DFT results

crystal, symmetry, case, theory, remark, result, observed
hexagonal lithium iodate, -, -, vdW-DF-C09, -, calculated band gap 3.13 eV, band gap = 4.43 eV (experimental indirect gap at room temperature)
LiNbO3-type magnesium metastannate, -, -, HSE06, -, calculated band gap 4.21 eV, "MgSnO3 (phase not stated): optical gap = 3.38 eV (film, direct allowed, spray-deposited from 1:1 Mg:Sn solution, annealed at 500 C, Tauc plot)"
orthorhombic Hf2TiNi4Ge4, No. 71, "neutral nickel-on-germanium antisite defect (Ni(Ge)) (9-fold site), cell size N_atoms = 33", optB88-vdW, -, average DOS within approximately ±0.4 eV of the Fermi level 0.552 states/eV per atom, -
CsAuS, Cmcm, -, HSE06, -, calculated max. energy gap near E_F 2.764 eV; calculated occupied-unoccupied gap 2.764 eV, -
monoclinic Zr4Nb2C3N3, No. 12, "neutral carbon vacancy defect (v(C)) (site 2 of 2), 36-atom supercell, referenced to the pure elements", r2SCAN+rVV10, doubtful: it includes the strain energy of another functional's geometry, defect formation energy 1.96 eV, -
Ga2AlN2As, Imm2, "(100) surface, 5.1 Å film", r2SCAN, -, average DOS within approximately ±0.2 eV of the Fermi level 0.130 states/eV per atom, -
(100)-oriented tetragonal IrCoNi2Al4 surface, No. 107, 6.0 Å thick layer, r2SCAN, -, average DOS within approximately ±0.2 eV of the Fermi level 0.641 states/eV per atom, -
trigonal Mg4Pd2Ag3, No. 164, -, PBEsol, -, E_f -0.40 eV per atom, -